Calculated properties

ordered MgSn₀.₅Si₀.₅N₂ in I4̄, no. 82, (100)-oriented surface, 4.7 Å slab / HSE06 / calculated direct gap Eg,dir: 1.946 eV
Mg₃P₂ (magnesium phosphide) in P3̄m1, no. 164, (112̄0)-oriented surface, 12.4 Å slab / HSEsol / electron affinity χ: 3.12 eV
Sn₂Ti₃Sb₂ in C2/m, no. 12, (001)-oriented surface, 10.7 Å slab / PBEsol / mean nearest-neighbor separation: 2.736 angstrom / film thickness measured between the outermost atomic centers: 9.482 angstrom / minimum interatomic distance: 2.706 angstrom
PtSSe, isolated sheet / PBEsol (remark: doubtful) / electron affinity χ: 4.79 eV
MoTaS₂Se₂ in P6̄m2, no. 187, chlorine atom occupying a sulfur lattice site, on 1 of 8 sublattice sites / r²SCAN+D3(BJ) / substitution energy: -0.64 eV
VZr₃C₄ in Pm3̄m, no. 221, scandium atom occupying a vanadium lattice site, on 1 of 4 sublattice sites / PBEsol / average DOS within approximately ±0.4 eV of the Fermi level: 0.221 states/eV per atom
Ga₃Pd₇ in C2/m, no. 12, (010)-oriented surface, 8.2 Å slab / MACE-MPA-0 (machine-learned potential) / E_surf: 1.39 J/m2
L10 NiFe in P4/mmm, no. 123, (110)-oriented surface, 7.0 Å slab / PBEsol / net magnetic moment μ: 1.68 μ_B/atom
Cs2SiF6 in Fm-3m, (110) surface, 9.4 Å film / HSE06@PBE / calculated direct gap Eg,dir: 8.421 eV
SnCuAg₂ in Pmn2₁, no. 31 / SevenNet-0 (machine-learned potential) / formation energy from the elements: 0.02 eV/atom
BiSrSbO₆ in P312, no. 149, (112̄0)-oriented surface, 10.9 Å slab / PBE+D3(BJ) / electron affinity χ: 5.88 eV
Pb3S2Se in Immm, (010) surface, 6.0 Å film / LDA (remark: doubtful: it includes the strain energy of another functional's geometry) / E_surf: 0.26 J/m2
CsRbClBr in P4/mmm / PET-OMAD-S (machine-learned potential) / ω_max(Γ) of the simulation cell: 107.3 cm⁻¹ / energy relative to the composition-weighted average of Cs₂ClBr and Rb₂ClBr in their P4/mmm forms: 4.451 meV atom⁻¹
ordered PtS₀.₂₅SeTe₀.₇₅ in Pm, no. 6 / LDA (remark: doubtful: it includes the strain energy of another functional's geometry) / formation energy from the elements: -0.10 eV/atom
beta-Cu2HgI4 in I-42m, (101) surface, 5.6 Å film / LDA / electron affinity χ: 4.25 eV
alpha-tungsten trioxide in P4/ncc, no. 130, (100)-oriented surface, 10.5 Å slab / r2SCAN / ionisation energy: 8.97 eV
Sn₄Ni₄AuAg in Pm, no. 6, arsenic atom occupying a tin lattice site (site 2 of 4), 12.5% As-doped / r2SCAN / average DOS within approximately ±0.4 eV of the Fermi level: 0.371 states/eV per atom
Ge₂Si in Pmn2₁, no. 31, gallium atom occupying a germanium lattice site (next to 3 Ge and 1 Si), on 1 of 16 sublattice sites / LDA / calculated ε(lowest unoccupied) − ε(highest occupied): 0.000 eV
RhLaSb in P6̄2m, no. 189 / PBEsol / formation energy from the elements: -0.97 eV/atom
CrMoC₂ in P3̄m1, no. 164, (101̄0)-oriented surface, 4.9 Å slab / PBEsol (remark: doubtful) / E_surf: 2.56 J/m2
ZnBeO₂ in P3m1, no. 156, (112̄0)-oriented surface, 7.4 Å slab / PBE / electron affinity χ: 3.54 eV
ordered Mg₂Hf₀.₅Zr₀.₅O₄ in C2/m, no. 12 / r2SCAN / a: 10.70 angstrom / length of lattice vector b: 6.049 angstrom / lattice constant c: 6.294 angstrom
TiCeS₂ in R3̄m, no. 166, (112̄0)-oriented surface, 3.7 Å slab / PBEsol / average DOS within approximately ±0.2 eV of the Fermi level: 3.132 states/eV per atom
Al₂Y₃ in P4₂/mnm, no. 136, (100)-oriented surface, 4.1 Å slab / PBE / mean nearest-neighbor separation: 2.966 angstrom / film thickness measured between the outermost atomic centers: 3.506 angstrom / minimum interatomic distance: 2.750 angstrom
ordered MoS₀.₅Se₁.₂₅Te₀.₂₅ in P3m1, no. 156, chlorine atom occupying a selenium lattice site (site 4 of 5), 20% Cl-doped / PBE+D3(BJ) / a: 3.254 angstrom / lattice constant c: 25.44 angstrom / mean distance between the dopant and its 3 nearest neighbours: 2.579 angstrom / relative change in volume per atom: -0.325 %
AlGaInP₃ in P3m1, no. 156, (112̄0)-oriented surface, 4.0 Å slab / PBE0@PBE / electron affinity χ: 3.04 eV
PtZrSi₂ in Pmc2₁, no. 26, neutral platinum vacancy, 32-atom host supercell / LAK / average DOS within approximately ±0.4 eV of the Fermi level: 0.415 states/eV per atom
GaSe (gallium selenide), neutral selenium vacancy in a sheet, Se-rich limit, 32-atom supercell / MACE-MPA-0 (machine-learned potential) / formation enthalpy: 2.29 eV
ordered Al₀.₂₅Ga₀.₇₅P in P4̄3m, no. 215 / GFN1-xTB (tight binding) / ω_max(Γ) of the simulation cell: 361.9 cm⁻¹ / energy relative to the composition-weighted average of GaP and AlP in their F4̄3m forms: -34.49 meV atom⁻¹
Al₃N₂As in Imm2, no. 44, (100)-oriented surface, 6.6 Å slab / PBEsol / ionisation energy: 5.36 eV
GaAlN2 in P3m1, neutral N vacancy (site 6 of 6), 48-atom cell / PBEsol / calculated largest spacing between adjacent energy levels near the Fermi level: 1.873 eV / calculated ε(lowest unoccupied) − ε(highest occupied): 0.000 eV
alpha-PbO2-type germanium dioxide / PBE0@PBE / calculated band gap: 3.86 eV; vs lab value: GeO2 (rutile, P42/mnm): band gap = 4.68 eV (10 K, optical absorption)